Computed values

tetragonal SrHfO3, Bi(Sr), sublattice concentration 1/8 | RPBE | total magnetization of the cell 1 Bohr magnetons | maximum atom-resolved spin moment 0.588 Bohr magnetons
(0001)-oriented Sn surface (P63/mmc), 7.7 Å slab, dangling bonds saturated with H | rVV10 | E_vac − E_VBM 4.85 eV
(11-20)-oriented CuPt-ordered InGaP2 surface, 4.0-Å-thick slab | GGA-PBEsol | electron affinity (EA) 3.73 eV
Ga2AlP2As (P3m1), (11-20) surface, 4.0 Å film | SCAN (remark: doubtful: it includes the strain energy of another functional's geometry) | E_surf 0.69 J/m^2
(0001)-oriented MoSn2 surface (P6222), 4.9-Å-thick slab | GGA-PBEsol | E_surf 1.30 J/m^2
GeBi2Te4 (R3m), two-dimensional structure, 1 layer thick | rVV10 (remark: doubtful) | E_vac − E_VBM 4.76 eV
InI (C2/c), Cd(In), sublattice concentration 1/14 | r²SCAN | unit-cell edge length a 4.941 Å | b-axis length 12.83 Å | unit-cell edge length c 4.668 Å | average of the 7 shortest interatomic distances from the doping site 3.295 Å | atomic volume change ΔΩ/Ω0 -2.433 %
Ga4TeSeS2, two-dimensional structure | GGA-PBEsol | electron affinity (EA) 3.85 eV
NbNiAl2 (I-4m2) | GGA-PBEsol | density of states within about 0.4 eV of the Fermi energy 0.813 states/eV per atom
ZnMnTe2 (P312) | DFT-LDA (remark: not the ground state) | density of states within about 0.4 eV of the Fermi energy 0.583 states/eV per atom | spin polarization near the Fermi level -10.23 % | maximum atom-resolved spin moment 3.863 Bohr magnetons
NiSb2 (Pnnm), (001) surface, 11.7 Å film | r²SCAN+rVV10 | work function 4.76 eV
MgZnO2 (Pm), Sn substituting for Mg (site 3 of 3), 1 in 6 | HSE06@PBE | theoretical width of the largest electronic gap close to EF 1.492 eV | theoretical occupied-unoccupied gap 1.492 eV; vs experimental value: MgZnO2 (alloy, P63mc): band gap 4.5 eV (film)
SnGeBi4Se8 (Cm), sheet, 1 layer | r²SCAN+D3(BJ) (remark: doubtful: the k-points may have missed a band edge, or a crossing of bands) | E_vac − E_VBM 5.83 eV
Mg3ZnO4 (Cm), Al(Mg) (site 1 of 3), -1.5% equibiaxial strain parallel to (11-20), Al doping level 8.33% | GGA-PBEsol | unit-cell edge length a 5.602 Å | b-axis length 3.335 Å | unit-cell edge length c 10.03 Å | average of the 4 shortest interatomic distances from the doping site 1.803 Å | atomic volume change ΔΩ/Ω0 0.088 %
YNi2B2C (I4/mmm), (100) surface, 7.0 Å film | GGA-PBE | density of states within about 0.2 eV of the Fermi energy 0.481 states/eV per atom
Al2GaB3N3P3 (P31m) | revPBE | me* 0.28 m₀